compound	symmetry	case	theory	remark	cell volume per atom [Å^3/atom]	experiment
HfNi2Ru4Zn	Amm2	-2.25% biaxial strain in the (001) plane	PET-OMAD-S (machine-learned potential)	-	13.2	-
C11b AlCr2	-	at 4 GPa	DFT-r2SCAN	-	12.1	-
Ag3Cu3Ti2	Pmm2	+1.2% biaxial strain in the (001) plane	DFT-PBEsol	-	14.7	-
Cr2B	I4/mcm	-	MACE-MPA-0 (machine-learned potential)	-	9.4	volume = 9.67 Å³/atom (diffraction)
AuTl5O2Se	P4/mmm	-	SCAN+rVV10	-	28.2	-
Au2V	Cmcm	-1.5% uniaxial strain along [100]	PET-OMat-S (machine-learned potential)	doubtful	16.7	unstrained Au2V (Cmcm): volume = 15.93 Å³/atom (diffraction)
HgV	Pm-3m	-	SCAN+rVV10	not the ground state	17.5	-
CuCo2Nb3	P4/mmm	-	BEEF-vdW	-	14.6	-
Ba3HfZr2P6	C2/m	-	r²SCAN+SOC	-	24.9	-
Kr	P6_3/mmc	-	DFT (LDA)	-	37.6	-
PbGeSeO6	P312	+1.5% uniaxial strain along [0001]	N12	-	12.8	-
Hf7P3	P6_3mc	-	DFT-PBEsol	-	18.1	-
Ta2Se5	Pmmn	-	r²SCAN+D3(BJ)	-	31.9	-
AlCo3S4	I-42m	-	MACE-MPA-0 (machine-learned potential)	-	16.6	-
Ru2P2SeS	P21	-	DFT-r2SCAN	-	15.7	-
fcc Ar	-	at 1.5 GPa	r²SCAN+D3(BJ)	-	29.9	-